First-principles data

Within GGA-PBEsol, tetragonal KCdSb (P4/nmm) is found to have a V/N of 31 Å³ per atom.
AlB2-type hafnium diboride was studied in GGA-PBEsol, where its V/N equals 10 Å³ per atom. In the lab, it shows a volume of 9.90 Å³/atom (diffraction).
Within GGA-PBEsol, Sb2Te3 (Immm) is found to have a V/N of 31 Å³ per atom. In experiments on Sb2Te3 (R-3m), the volume is 31.97 Å³/atom (302 K, diffraction).
NiIrSi2 (Pmn21) was studied in r²SCAN, where its V/N equals 13 Å³ per atom.
rock-salt scandium nitride (Fm-3m) was studied in PET-OMat-S (machine-learned potential), where its V/N equals 12 Å³ per atom. Experiment gives it a volume of 10.94 Å³/atom (diffraction).
Al3PAs2 (P3m1) was studied in GGA-PBE, where its V/N equals 23 Å³ per atom.
Within GGA-PBE, IrCuAl4 (I422) is found to have a V/N of 15 Å³ per atom.
cubic ordered Cd₀.₇₅Zn₀.₂₅Te (P-43m) was studied in PBEsol+D3, where its V/N equals 31 Å³ per atom.
monoclinic Cs₂Hg₂Sb₂SeS₅ (Cm) was studied in DFT-LDA, where its V/N equals 28 Å³ per atom.
Within r²SCAN, cubic LuSc₃S₄ (Pm-3m) is found to have a V/N of 18 Å³ per atom.
Within GGA-PBEsol, rhombohedral InGa₂AlO₆ (R3) is found to have a V/N of 10 Å³ per atom.
cubic Zr₄CuAuSe₈ (F-43m) was studied in MACE-MPA-0 (machine-learned potential), where its V/N equals 25 Å³ per atom.
monoclinic AlGa₇P₇Sb (Cm) was studied in SevenNet-0 (machine-learned potential), where its V/N equals 22 Å³ per atom.
TlAlPAs (Pm) was studied in PET-OMat-S (machine-learned potential), where its V/N equals 26 Å³ per atom.
Within MS2, rhombohedral KTaS₃ (R3m) is found to have a V/N of 23 Å³ per atom.
Within MACE-MPA-0 (machine-learned potential), rhombohedral MgGeSn₂O₆ (R3) is found to have a V/N of 13 Å³ per atom.
zinc-blende boron arsenide was studied in GGA-PBE, where its V/N equals 14 Å³ per atom. In the lab, BAs (F-43m) shows a volume of 13.63 Å³/atom (diffraction).
trigonal ordered PbSi₁.₂₅Ge₀.₇₅ (P3m1) was studied in GGA-PBE, where its V/N equals 28 Å³ per atom.
orthorhombic ordered Zr₀.₅Ti₀.₅Si (Pmn2₁) was studied in SevenNet-l3i5 (machine-learned potential), where its V/N equals 16 Å³ per atom.
trigonal MgSnPbBr₆ (P312) was studied in GGA-PBEsol, where its V/N equals 31 Å³ per atom.
monoclinic In₃GaP₂As₂ (Pm) was studied in PET-OMAD-S (machine-learned potential), where its V/N equals 25 Å³ per atom.
V2MnGaO6 (R3) was studied in PET-OMat-S (machine-learned potential), where its V/N equals 11 Å³ per atom.
Within PET-MAD-S 1.6 (machine-learned potential), trigonal potassium aluminum molybdate (KAlMo₂O₈) (P-3m1) is found to have a V/N of 16 Å³ per atom.
Within MACE-MPA-0 (machine-learned potential), rhombohedral ordered In₀.₄Al₀.₆As (R3m) is found to have a V/N of 26 Å³ per atom.